| Compound | Symmetry | Case | Functional | Remark | Result | measured |
|---|---|---|---|---|---|---|
| YAlO3 | R-3c, No. 167 | - | PBE | - | orientationally averaged electronic relative permittivity ε_r,∞ 4.232; long-wavelength refractive index n_∞ averaged over polarisation directions 2.057; extraordinary minus ordinary refractive index -0.049 | YAlO3 (Pnma): refractive index 1.95 (single crystal, at 370 nm, Ce-activated), size of the birefringence 0.017 (single crystal, at 589 nm); YAlO3 (orthorhombic distorted perovskite (Pbnm), Pnma): electronic permittivity 3.625 (single crystal, along b, 300 K, spectroscopic ellipsometry) |
| Ag2S | Cmcm | +2.4% biaxial strain in the (100) plane, other dimensions held | PBEsol | doubtful | orientationally averaged electronic relative permittivity ε_r,∞ 9.596; long-wavelength refractive index n_∞ averaged over polarisation directions 3.098 | unstrained Ag2S (P21/c): refractive index 3.55 (at 589 nm, only one index listed) |
| Na2InScO4 | P-3m1, No. 164 | - | PBEsol | doubtful | orientationally averaged electronic relative permittivity ε_r,∞ 4.097 | - |
| Sr3PCl3 | Pm-3m | - | PBE | - | orientationally averaged electronic relative permittivity ε_r,∞ 4.289; long-wavelength refractive index n_∞ averaged over polarisation directions 2.071; extraordinary minus ordinary refractive index 0.000 | - |
| ordered Sn0.5GeSi1.5N4 | C2/m, No. 12 | ε = +3.6% along [100], all other strain components zero | PBEsol | doubtful | orientationally averaged electronic relative permittivity ε_r,∞ 6.530 | - |
| GeSnO4 | Cmmm | - | PBE | doubtful | orientationally averaged electronic relative permittivity ε_r,∞ 4.866; long-wavelength refractive index n_∞ averaged over polarisation directions 2.206 | - |
| Cs5NaSe3 | P-62m, No. 189 | - | PBEsol | doubtful | orientationally averaged electronic relative permittivity ε_r,∞ 4.127; long-wavelength refractive index n_∞ averaged over polarisation directions 2.031 | - |
| zinc-blende AlP | F-43m, No. 216 | at the lattice parameters of GaP | LDA | - | orientationally averaged electronic relative permittivity ε_r,∞ 8.291; long-wavelength refractive index n_∞ averaged over polarisation directions 2.880; extraordinary minus ordinary refractive index 0.000 | unstrained AlP (F-43m): refractive index 2.97 (at the band-gap energy); unstrained AlP (zinc-blende, F-43m): electronic permittivity 7.5 |
| CdGaS2Cl | P2/m | - | LDA | doubtful | orientationally averaged electronic relative permittivity ε_r,∞ 6.723; long-wavelength refractive index n_∞ averaged over polarisation directions 2.593 | - |
| zinc-blende BeS | F-43m, No. 216 | - | PBE | - | orientationally averaged electronic relative permittivity ε_r,∞ 5.256; long-wavelength refractive index n_∞ averaged over polarisation directions 2.293; extraordinary minus ordinary refractive index 0.000 | - |
| B3 AlAs | - | - | PBE+D3 | - | orientationally averaged electronic relative permittivity ε_r,∞ 9.470; long-wavelength refractive index n_∞ averaged over polarisation directions 3.077; extraordinary minus ordinary refractive index 0.000 | electronic permittivity 8.16, refractive index 3.18 (near band-gap wavelength) |
| SrO2 | I4/mmm, No. 139 | at the lattice parameters of BaO2 | LDA | - | orientationally averaged electronic relative permittivity ε_r,∞ 3.278; long-wavelength refractive index n_∞ averaged over polarisation directions 1.810; extraordinary minus ordinary refractive index 0.086 | - |
| rock-salt CsBr | Fm-3m | - | LDA | - | orientationally averaged electronic relative permittivity ε_r,∞ 2.800; long-wavelength refractive index n_∞ averaged over polarisation directions 1.673; extraordinary minus ordinary refractive index 0.000 | CsBr (8-coordinated Cs): refractive index 1.698 (at 589 nm); CsBr (CsCl structure, Pm-3m): electronic permittivity 2.78 (290 K) |
| TiO2 | Pnma | +0.75% shear strain between [100] and [010] | PBEsol+U | - | orientationally averaged electronic relative permittivity ε_r,∞ 4.074; long-wavelength refractive index n_∞ averaged over polarisation directions 2.018 | unstrained TiO2 (anatase, I41/amd): refractive index 2.52 (powder, pigment); unstrained TiO2 (rutile, P42/mnm): electronic permittivity 7 |
| ordered Mg0.25Zn0.75O | P3m1, No. 156 | ε = -3% along [0001], all other strain components zero | PBEsol | doubtful | orientationally averaged electronic relative permittivity ε_r,∞ 4.357; long-wavelength refractive index n_∞ averaged over polarisation directions 2.087 | - |
| CsCl-type AgCl | - | - | PBE+D3(BJ) | - | orientationally averaged electronic relative permittivity ε_r,∞ 6.021; long-wavelength refractive index n_∞ averaged over polarisation directions 2.454; extraordinary minus ordinary refractive index 0.000 | AgCl (NaCl type, Fm-3m): electronic permittivity 4 (infrared reflectivity oscillator fit); AgCl (halite structure, Fm-3m): refractive index 2.06 (at 589 nm) |
| Al2B3N4P | Imm2, No. 44 | applied [001]–[100] shear of +3.38% | PBE | doubtful | orientationally averaged electronic relative permittivity ε_r,∞ 6.241; long-wavelength refractive index n_∞ averaged over polarisation directions 2.498 | - |
| MgPbSSe | R3m, No. 160 | - | PBE | doubtful | orientationally averaged electronic relative permittivity ε_r,∞ 9.732; long-wavelength refractive index n_∞ averaged over polarisation directions 3.120 | - |
| CdZn2S2Se | Imm2, No. 44 | - | PBEsol | doubtful | orientationally averaged electronic relative permittivity ε_r,∞ 6.703; long-wavelength refractive index n_∞ averaged over polarisation directions 2.589 | - |
| zinc-blende ScN | F-43m, No. 216 | - | PBEsol | - | orientationally averaged electronic relative permittivity ε_r,∞ 6.752; long-wavelength refractive index n_∞ averaged over polarisation directions 2.598; extraordinary minus ordinary refractive index 0.000 | ScN (Fm-3m): electronic permittivity 8.3 (film, spectroscopic ellipsometry), refractive index 2.46 |
| InS | P6_3/mmc, No. 194 | - | PBE+D3(BJ) | doubtful | orientationally averaged electronic relative permittivity ε_r,∞ 6.974; long-wavelength refractive index n_∞ averaged over polarisation directions 2.641 | - |
| rutile HfO2 | - | under uniaxial strain of +2.4% in the [100] direction | r2SCAN | - | orientationally averaged electronic relative permittivity ε_r,∞ 4.366 | unstrained HfO2 (phase not stated): electronic permittivity 4 (refractive index squared) |
| BSb | F-43m, No. 216 | - | PBE+D3(BJ) | - | orientationally averaged electronic relative permittivity ε_r,∞ 11.19; long-wavelength refractive index n_∞ averaged over polarisation directions 3.345; extraordinary minus ordinary refractive index 0.000 | - |
| B1 MgO | - | - | PBE | - | orientationally averaged electronic relative permittivity ε_r,∞ 3.164; long-wavelength refractive index n_∞ averaged over polarisation directions 1.779; extraordinary minus ordinary refractive index 0.000 | electronic permittivity 2.95 (rocksalt, single crystal, 295 K, infrared reflectance), refractive index 1.71 (at about 1-5 um) |